Computed values

Calculations on ordered PbHf₀.₅Ti₀.₅O₃ in I4mm, tetragonal with MACE-MPA-0 (machine-learned potential) yield an average volume per atom of 13.8 Å³/atom.
Calculations on ScPb2BiO6 in Fm-3m with DFT (PBE) yield an average volume per atom of 14.6 Å³/atom.
With DFT (PBEsol), we obtain for KCdBi in P4/nmm, tetragonal an average volume per atom of 33.0 Å³/atom.
With DFT (PBE), we obtain for SrZn₂Ge₂ in I4/mmm, tetragonal (+1% biaxial strain in the (001) plane) an average volume per atom of 21.3 Å³/atom.
Measurements on Se (P21/c) find a volume of 28.47 Å³/atom (173 K, diffraction). Calculations on Se in C2/m, monoclinic with r2SCAN meta-GGA yield an average volume per atom of 22.9 Å³/atom.
With DFT (PBEsol), we obtain for Cs₂CdPbBr₆ in P4/mmm, tetragonal (+1.5% biaxial strain in the (100) plane) an average volume per atom of 37.8 Å³/atom.
With DFT (PBEsol), we obtain for PtFeNi₆ in Cmmm, orthorhombic an average volume per atom of 11.2 Å³/atom.
Calculations on ordered AlSb₀.₂₅P₀.₂₅As₀.₅ in Pm, monoclinic (-2% biaxial strain in the (001) plane) with PET-OMat-S (machine-learned potential) yield an average volume per atom of 23.7 Å³/atom.